* ScZrRu3Ni3 (space group P-4m2): PET-OMat-S (machine-learned potential) mean atomic volume 14.2 Å³ per atom
* ZrHfCN (space group P3m1, no. 156), under uniaxial strain of +1.2% in the [1-100] direction: r²SCAN average DOS within approximately ±0.2 eV of the Fermi level 0.289 states/eV per atom, mean carrier speed at the Fermi energy 5.494 10⁵ m/s, strain-induced change in total energy 2.258 meV atom⁻¹, uniaxial stress (tension positive) 5.011 GPa
* CsCl-type iron rhodium, (001)-plane biaxial strain: -4.5%: GGA-PBE average DOS within approximately ±0.2 eV of the Fermi level 1.086 states/eV per atom, mean carrier speed at the Fermi energy 3.263 10⁵ m/s, spin polarisation of the electronic states near the Fermi level -48.52 %, maximum spin magnetic moment on a single atom 3.073 μ_B [experimental value: unstrained FeRh (Pm-3m): ordered moment = 3.3 μB (for Fe, neutron diffraction)]
* SnAu2Ag (space group F-43m, no. 216): LDA (VWN) calculated band gap 0.00 eV